Simulation summary

SnZnAs2 (I-42d), temperature: 300 / Boltzmann equation in PET-MAD, on a structure that the potential relaxed and DFT didn't / share of the lattice thermal conductivity that is tunnelling between modes at 300 K by the Boltzmann equation in a learned potential 1.26 % / share of the heat-carrying phonons' scattering that is by four-phonon collisions at 300 K by the Boltzmann equation in a learned potential 10.0 % / free path beyond which half of the heat is carried at 300 K by the Boltzmann equation in a learned potential 204.5 nm / lattice thermal conductivity along a at 300 K by the Boltzmann equation in a learned potential 18.34 W/(m K) / lattice thermal conductivity along b at 300 K by the Boltzmann equation in a learned potential 18.34 W/(m K) / lattice thermal conductivity along c at 300 K by the Boltzmann equation in a learned potential 17.72 W/(m K); vs observed: thermal conductivity = 7.4 W/(m K) (298 K)
Ca2TiO4 (P4122) / r2SCAN / net magnetic moment 0.00 μB/atom
15R-ZnS / r2SCAN / net magnetic moment 0.00 μB/atom
IrNiSr3O6 (R-3c) / r2SCAN / density 6.84 g/cm³ / energy above competing phases 7 meV/atom / cohesive energy 5.25 eV/atom
Na3BS3 (C2/c) / HSE06 / computed least direct gap 3.77 eV
MoTm2O6 (C2/c) / HSE06 / volume 12.2 Å³/atom; vs observed: volume = 12.45 Å³/atom (diffraction)
SbAs3Te6 (P21/m), (102) surface / r2SCAN+rVV10 / surface energy 0.28 J/m2
Sb4S3 (Pnma) / r2SCAN+D4 / highest vibration at Γ, without the longitudinal shift 342 cm⁻¹ / frequency of the strongest infrared line 336 cm⁻¹ / share of the strongest infrared line in the strength of all 22 % / strength of the strongest infrared line 178 km/mol per formula unit / strength per volume of all the infrared lines 3.64 km/mol per Å³
InLiTeS (I212121) / r2SCAN+rVV10 / volume 27.1 Å³/atom
BiTe2S6 (C2/m) / vdW-DF-cx / volume 24.1 Å³/atom
Sc3LiO4 (Pm-3m) / r2SCAN, with independent particles / film's extinction coefficient k at 365 nm 0.20 / film's refractive index n at 365 nm 0.91
InSe3 (P1) / Boltzmann equation in r2SCAN+rVV10 / share of the lattice thermal conductivity that is tunnelling between modes at 300 K by the Boltzmann equation in r2SCAN 5.28 % / ratio of the lattice thermal conductivity in r2SCAN with dispersion forces at 300 K in the best direction to that in the worst 4.07 / lattice thermal conductivity in its worst direction at 300 K by the Boltzmann equation in r2SCAN 0.50 W/(m K) / mean width of the phonons, as a share of their frequency, in r2SCAN with dispersion forces at 300 K 2.2 %
3R-RhCuO2 / r2SCAN+U / share of the heat-carrying phonons' scattering that is by four-phonon collisions at 300 K by the Boltzmann equation in r2SCAN+U 21.8 %
Ho6RuO12 (R-3) / r2SCAN with the gap of HSE06, with independent particles / film's extinction coefficient k at 193 nm 0.57 / film's refractive index n at 193 nm 2.25
PbLi2GeO4 (I-42m) / Boltzmann equation in r2SCAN / share of the lattice thermal conductivity that is tunnelling between modes at 300 K by the Boltzmann equation in r2SCAN 18.00 % / ratio of the best direction's lattice thermal conductivity to the worst's at 300 K by the Boltzmann equation in r2SCAN 1.42 / lattice thermal conductivity in its worst direction at 300 K by the Boltzmann equation in r2SCAN 1.92 W/(m K) / mean width of the phonons, as a share of their frequency, in r2SCAN at 300 K 5.6 % / mean lattice thermal conductivity in r2SCAN at 300 K 2.45 W/(m K)
AlInSb2 (I-42d) / strained cells' stresses (r2SCAN+rVV10) / longitudinal modulus, as AMSET was given it 88 GPa
Ga5AgS8 (P-42m) / HISS / computed band gap by HISS 2.85 eV / computed excess of the least direct gap over the band gap by HISS 0.24 eV
CsNO3 (Pmmn) / the Bethe-Salpeter equation for an X-ray absorption spectrum (on r2SCAN's bands) / cross-section at the first peak of the N K edge by the Bethe-Salpeter equation 7.11 Mb
Nb3Bi5O15 (Pnc2) / r2SCAN+rVV10 / net magnetic moment 0.00 μB/atom
Ni2SrGe (P63/mmc) / r2SCAN+rVV10, for the best-conducting or the mean polarisation (remark: above a zero of ε1 at 3.83 eV that is too damped to count) / energy of the lowest plasmon for the best-conducting or the mean polarisation 12.47 eV
VAuO4 (P-1) / r2SCAN+U / shear modulus 53 GPa / Young's modulus 136 GPa
La2C3N6 (10-11) surface (R-3c) / r2SCAN / surface energy 0.61 J/m2
BiAuO2 (C2/c) / r2SCAN / formation energy -0.72 eV/atom
Sc3Sb2Se (103) surface (Immm) / r2SCAN+rVV10 / work function 3.70 eV